## rhombohedral LiCoSe2 (space group R-3m)
MS2 results
remark: doubtful: it includes the strain energy of another functional's geometry
energy of formation: -0.8 eV/atom

## Zn2Sb2O7 (space group C2/m), +2.4% uniaxial strain along [001]
HSE06 results
volume: 15 Å³/atom

## monoclinic HfTa2TiO8 (space group P2/m), at p = 5 GPa
TASK results
net moment: 0.2 μB/atom

## NaAgI6 (space group P-1)
HSE06 results
volume: 47 Å³/atom

## monoclinic Sc8Cd3Ag (space group C2/m)
r2SCAN results
computed band gap: 0.0 eV

## monoclinic Ag3P11 (space group Cm), (001) plane strained biaxially by -1.5%
HSE06 results
computed band gap: 1.5 eV

## In4Al3P2As5 (space group R3m)
HSE06 results
remark: doubtful: it includes the strain energy of another functional's geometry
energy of formation: -0.5 eV/atom

## rhombohedral Ba6Re2N6O (space group R-3), (0001) plane strained biaxially by +0.8%
PBEsol results
remark: doubtful
net moment: 0.1 μB/atom

## tetragonal NpRu2Si2 (space group I4/mmm)
PBEsol results
volume: 16 Å³/atom
measured: volume = 16.33 Å³/atom (diffraction)

## 4Hb-TaSe2 (space group P63/mmc), -0.8% uniaxial strain along [11-20]
rev-vdW-DF2 results
computed band gap: 0.0 eV
measured: unstrained TaSe2 (2H, P63/mmc): band gap = 0 eV (a metal, no gap)

## PbSrCrSnO6 (space group F-43m)
PBEsol results
spin polarisation near the Fermi level: 100 %
largest spin moment on one atom: 1.912 μB

## monoclinic NbMoRu2Co2 (space group Cm), (001) plane strained biaxially by -1%
SevenNet-l3i5 (machine-learned potential) results
volume: 14 Å³/atom